First-principles data

SnCs2P2Se6 in P21/c; HSE06+D3; calculated band gap 2.76 eV [experiment: band gap 2.06 eV (monoclinic)]
KAg2SbS3 in P-1, on the r2SCAN structure; CAM-B3LYP; calculated band gap 5.29 eV
CdP4 in P21/c, r2SCAN-optimized structure; DD-RSH-CAM with spin-orbit coupling; calculated band gap 0.99 eV [experiment: band gap 1.15 eV (monoclinic, polycrystal, thermal gap from electrical measurements, resistivity and Hall constant)]
ZnBr2 in I41/acd; hybrid DFT (HSE06) (remark: it relaxed far from the starting structure); calculated band gap 4.86 eV
BiAgP2Se6 in R-3; HSE06+D3; calculated band gap 2.05 eV [experiment: band gap 1.4 eV (powder, 295 K, diffuse reflectance)]
half-Heusler TiCoSb in F-43m; PBE+D3; calculated band gap 1.11 eV
α-Mg3Sb2, at the r2SCAN+rVV10 geometry; hybrid DFT (HSE06); calculated band gap 0.62 eV [experiment: band gap 0.82 eV (α, 298 K)]
PbTl4Te3 in I4/mcm, at the r2SCAN+rVV10 geometry; PBE0; calculated band gap 0.90 eV [experiment: band gap 0.19 eV (tetragonal, single crystal, ellipsometry / UV-vis diffuse reflectance)]
γ-Ag2WO4 in Fd-3m, on the r2SCAN structure; LC-ωPBE; calculated band gap 8.75 eV [experiment: band gap 3.21 eV (powder, diffuse reflectance)]
1T-PtS2, at the r2SCAN+rVV10 geometry; r2SCANh; calculated band gap 1.25 eV [experiment: band gap 0.95 eV (layer-type structure)]
BaMnO3 in P63mc; PBE0; calculated band gap 4.74 eV
wolframite-type MoMnO4; DFT (LDA); calculated band gap 0.00 eV
Bi2Mg2Ca in P-3m1, at the r2SCAN+rVV10 geometry; r2SCANh; calculated band gap 1.46 eV
NbS2Cl2 in C2/m, at the r2SCAN+rVV10 geometry; DD-r2SCANH with spin-orbit coupling; calculated band gap 2.94 eV [experiment: band gap 1.89 eV (single crystal, 298 K, indirect, optical absorption)]
Cr2Sr3O8 in R-3m; HSE06+D3; calculated band gap 2.29 eV
rutile GeO2; DFT (LDA); calculated band gap 1.91 eV [experiment: band gap 4.68 eV (rutile, 10 K, optical absorption)]
Cs2Hg3S4 in Ibam; DFT (r2SCAN); calculated band gap 2.26 eV [experiment: band gap 2.81 eV (direct)]
B20 MnSi, r2SCAN-optimized structure; mBJ; calculated band gap 0.00 eV [experiment: band gap 0 eV (a metal, no gap)]
chalcopyrite CdSiAs2 in I-42d; PBE0; calculated band gap 2.04 eV [experiment: band gap 1.6 eV]
zircon-type YAsO4 in I41/amd; hybrid DFT (HSE06); calculated band gap 6.28 eV
C-type Sc2O3; SCAN; calculated band gap 4.44 eV [experiment: band gap 6.3 eV (bixbyite)]